Crystal & Space group & System & Theory & Remark & Volume per atom [Å³ per atom] & expt. \\
\hline
rhombohedral Sb & R-3m & +2% biaxial strain in the (0001) plane & optB88-vdW & - & 32.7 & unstrained Sb (R-3m): volume 30.14 Å³/atom (diffraction) \\
RbICl₂ & R3̄m, no. 166 & - & PBEsol & - & 32.4 & - \\
RuWHfC & P6̄m2, no. 187 & - & PET-MAD-S 1.6 (machine-learned potential) & - & 13.8 & - \\
V & Im3̄m, no. 229 & +1.5% strain applied along the [001] axis & r²SCAN & - & 13.3 & unstrained V (Im-3m): volume 13.94 Å³/atom (diffraction) \\
Ga2SbP & P-4m2 & - & LDA & - & 23.5 & - \\
Pd₃Mo & I4/mmm, no. 139 & - & r²SCAN & - & 14.8 & - \\
zinc-blende CdTe & F-43m & +0.5% biaxial strain in the (001) plane & SCAN & - & 34.6 & unstrained CdTe (F-43m): volume 34.01 Å³/atom (diffraction) \\
PtS & P42/mmc & +1% uniaxial strain along [001] & GFN1-xTB (tight binding) & doubtful: it relaxed to a cell whose proportions differ from the given one's by over 8% & 18.6 & unstrained PtS (P42/mmc): volume 18.36 Å³/atom (diffraction) \\